Simulation summary

In the lab, Na2S (Fm-3m) shows a formation enthalpy of -365 kJ/mol (298 K, thermochemical tables). Calculations on antifluorite Na2S with MACE-MPA-0+D3(BJ) (machine-learned potential) yield a formation energy per atom of -1.19 eV/atom.